1. WCrGe2Si2 in Amm2: WC computed bandgap energy 0.0 eV
2. VNiSi in F-43m: GGA-PBEsol (remark: doubtful: it includes the strain energy of another functional's geometry) formation energy -0.4 eV per atom
3. GePb3C3Sn in Pm: MS2 (remark: doubtful: it includes the strain energy of another functional's geometry) formation energy 1.2 eV per atom
4. Ruddlesden–Popper Li2SrNb2O7 in I4/mmm: HSE06@PBE computed direct gap Eg,dir 3.969 eV
5. GaAlN2 in P3m1, -1% biaxial strain in the (0001) plane: GGA-PBE electron effective mass 0.26 m_e
6. WMoSe4, two-dimensional (2D) nanosheet: GGA-PBEsol (remark: doubtful) electron effective mass 0.67 m_e
7. RuNbO4 in Cmmm, shear strain of +2.25% between the [100] and [010] directions: r²SCAN net magnetic moment μ 0.2 μ_B/atom
8. Mg4AsI5 in P-62m: r²SCAN computed direct gap Eg,dir 1.956 eV
9. Ruddlesden-Popper Sr2ZrO4, uniaxially strained by +1% along [110]: r²SCAN total energy per atom referenced to zero strain 0.683 meV atom⁻¹, axial stress under uniaxial loading (tensile positive) 1.585 GPa
10. Bi4Ti3O12 in C2/m: DFT-LDA mh* (harmonic average over directions) 1.651 m_e
11. blue gold (AuIn2): GGA-PBE compression modulus 58 GPa
12. B20 MnSi, biaxial ε∥ = +1%, (111) plane: DFT-LDA N(E) within ~0.2 eV of EF 0.714 states/eV per atom, degree of spin polarisation around EF -36.43 %, largest local magnetic moment (spin contribution) 1.144 Bohr magnetons [measured: unstrained MnSi (cubic B20, P213): ordered moment 0.4 μB (for Mn, 0 K)]
13. NaLaTi2O6 in Fm-3m: MACE-MPA-0 (machine-learned potential) polycrystalline longitudinal elastic wave velocity vl 8.132 km/s, polycrystalline transverse sound velocity 4.559 km/s, elastic Debye temperature θD 661.6 K
14. Mg2CdZnO4 in P4/mmm, +3% biaxial strain in the (001) plane: SevenNet-l3i5 (machine-learned potential) total energy per atom referenced to zero strain 12.99 meV atom⁻¹, direction-averaged in-plane stress σip (positive for tension) 5.849 GPa
15. W2MoN3 in P-6m2: GGA-PBEsol N(E) within ~0.2 eV of EF 0.546 states/eV per atom
16. Sn5S7Se3 in P3m1, 20% unlike-species pairs, P3m1 ordering: PBE+D3(BJ) atomic volume 23 Å³/atom